Within GGA-PBE, MoSSe (P-6m2, No. 187) is found to have a calculated largest energy gap near the Fermi level of 0.667 eV and a calculated E_gap (HOMO-LUMO) of 0.667 eV. Experiment gives MoSSe (P3m1) an optical gap of 1.78 eV (film, 1 layer, 0 K, photoluminescence of the neutral exciton).

Within HSE06@PBE, a neutral S vacancy (site 1 of 4) in MgZn4S4Se (R3m) (30-atom cell) is found to have a calculated largest energy gap near the Fermi level of 2.476 eV and a calculated E_gap (HOMO-LUMO) of 2.476 eV.

Within rev-vdW-DF2, P_Se (site 1 of 2) in Pb₅SSe₄ (Immm, No. 71) (12.5% P substitution) is found to have a calculated largest energy gap near the Fermi level of 0.234 eV and a calculated E_gap (HOMO-LUMO) of 0.000 eV.

Neutral Vac_O (next to 1 Nb) in high-temperature tetragonal niobium oxyphosphate (28-atom supercell) was studied in HSE, where its calculated largest energy gap near the Fermi level equals 3.368 eV, its calculated E_gap (HOMO-LUMO) equals 1.154 eV, its total magnetization of the cell equals 2 μB and its largest local spin magnetic moment μ_spin equals 1.269 μB.

A neutral Mg-on-Sn antisite (site 2 of 2) in MgSn3O4 (I4mm) (32-atom cell) was studied in HSEsol, where its calculated largest energy gap near the Fermi level equals 2.054 eV and its calculated E_gap (HOMO-LUMO) equals 2.054 eV.

Within GGA-PBEsol, orthorhombic chromium vanadate (Cmcm, No. 63) (remark: doubtful) is found to have a calculated largest energy gap near the Fermi level of 0.621 eV. When CrVO4 (Cmcm) is measured, the optical gap is 2.62 eV (from a Tauc plot for direct transitions, at room temperature, by optical absorption, on a pressed polycrystalline pellet).

ZrHf₂S₂Se₄ (Cm, No. 8) was studied in r²SCANh, where its calculated largest energy gap near the Fermi level equals 1.453 eV and its calculated E_gap (HOMO-LUMO) equals 1.453 eV.

Within GGA-PBEsol, Ga₂InScO₆ (R3, No. 146) is found to have a calculated largest energy gap near the Fermi level of 2.772 eV and a calculated E_gap (HOMO-LUMO) of 2.772 eV.

Within PBE0@PBE, zinc sulfide (I-4m2, No. 119) (with -1.2% equibiaxial strain applied parallel to (001)) is found to have a calculated largest energy gap near the Fermi level of 3.893 eV and a calculated E_gap (HOMO-LUMO) of 3.893 eV. Measurements on unstrained ZnS (phase not stated) find a band gap of 3.54 eV (298 K).

Pb_In (site 3 of 3) in GaIn₃S₄ (P3m1, No. 156) (on 1 of 12 sublattice sites) was studied in revPBE+D3(BJ), where its calculated largest energy gap near the Fermi level equals 0.329 eV and its calculated E_gap (HOMO-LUMO) equals 0.000 eV.

Within PBE+D3(BJ), In_Si in Ge₃Si₃N₈ (R3, No. 146) (on 1 of 6 sublattice sites) is found to have a calculated largest energy gap near the Fermi level of 2.439 eV and a calculated E_gap (HOMO-LUMO) of 0.000 eV.

Within GGA-PBE, neutral Liᵢ in ZrRbCsCl₆ (F-43m, No. 216) (36-atom supercell) is found to have a calculated largest energy gap near the Fermi level of 3.602 eV and a calculated E_gap (HOMO-LUMO) of 0.000 eV.

Within GGA-PBE, Cl_S (site 1 of 4) in Zn₃Cd₃S₄Se₂ (P3m1, No. 156) (on 1 of 12 sublattice sites) is found to have a calculated largest energy gap near the Fermi level of 0.946 eV and a calculated E_gap (HOMO-LUMO) of 0.000 eV.

Within PBE0, NbAlCd₂S₆ (R3, No. 146) is found to have a calculated largest energy gap near the Fermi level of 2.588 eV and a calculated E_gap (HOMO-LUMO) of 2.588 eV.

Al_Ge in Li₄GeS₃O (Cmc2₁, No. 36) (on 1 of 4 sublattice sites) was studied in GGA-PBE, where its calculated largest energy gap near the Fermi level equals 1.872 eV and its calculated E_gap (HOMO-LUMO) equals 0.000 eV.

Within PBEsol+D3(BJ), F_O (site 2 of 2) in ZnCdSiO₄ (I2₁2₁2₁, No. 24) (on 1 of 16 sublattice sites) is found to have a calculated largest energy gap near the Fermi level of 1.915 eV and a calculated E_gap (HOMO-LUMO) of 0.000 eV.